Computed values

In experiments on ZrGeO4 (I41/a) at ambient pressure, the highest zone-centre phonon is 802 cm⁻¹ (powder, Raman spectroscopy). At the PBEsol level, zirconium orthogermanate (ZrGeO₄) [Cmmm, #65] (at 6 GPa) (remark: without LO-TO splitting) shows a top optical phonon of 814 cm⁻¹.
At the LDA level, MgZnO2 [P-4m2] (-2% biaxial strain in the (001) plane) (remark: without LO-TO splitting) shows a top optical phonon of 564 cm⁻¹.
At the GLLB-SC level, ordered Sn₀.₅Ge₀.₅Se₀.₂₅Te₀.₇₅ [Pm, #6] (+0.5% biaxial strain in the (001) plane) shows a theoretical smallest direct gap of 0.956 eV.
According to rVV10, BN₂Sc [C2/m, #12] (on the lattice of AlBN2) has a mean distance to the nearest neighbour of 1.584 Å and a mean distance from the Sc site to its 3 nearest neighbours of 2.036 Å.
At the PBEsol level, a two-dimensional (2D) nanosheet of calcium dichloride (CaCl₂) (+3% uniaxial strain in its plane, at right angles to a shortest lattice vector, other dimensions held) shows a mean distance to the nearest neighbour of 2.730 Å, a height between the outermost atoms of 2.720 Å, a shortest distance from Cl to its first shell of neighbours of 2.730 Å and a longest distance from Cl to its first shell of neighbours of 2.756 Å.
According to r²SCAN, TaNb₃C₃ (tantalum niobium carbide) [R3m, #160] (+1.5% biaxial strain in the (0001) plane, other dimensions held) has a density of states within about 0.2 eV of the Fermi level of 0.292 states/eV per atom, an energy relative to the unstrained cell of 11.19 meV/atom and a mean in-plane stress, positive in tension of 9.257 GPa.
According to PET-OMat-S (machine-learned potential), Ru₃Ge₂ (ruthenium germanide) [P6̄m2, #187] has a volume of 16 Å³ per atom.
At the PBE level, ordered Na₂AuSb₀.₅As₀.₅ [Amm2, #38] (-1.5% biaxial strain in the (100) plane) shows a volume of 24 Å³ per atom.
According to MACE-MPA-0 (machine-learned potential), ordered MgHf₀.₅Ti₀.₅O₃ [Pmm2, #25] has a volume of 14 Å³ per atom.
At the PBEsol level, HfGeSi2O8 [Pmmm] (at 20 GPa) shows a mean electron mass of 0.53 electron masses.
At the PBEsol level, AlAs₂In₆P₅ [R3m, #160] (-1.5% biaxial strain in the (0001) plane) shows a lattice constant a of 4.090 Å, a lattice constant c of 72.00 Å, a density of 4.875 g/cm³, a mean distance to the nearest neighbour of 2.511 Å, a shortest distance from In to its first shell of neighbours of 2.522 Å and a longest distance from In to its first shell of neighbours of 2.619 Å.
At the PBEsol level, Hf₂O₈SiZr [I4̄m2, #119] (+1.5% biaxial strain in the (001) plane, other dimensions held) shows a mean distance to the nearest neighbour of 1.856 Å and a shortest distance from O to its first shell of neighbours of 1.665 Å.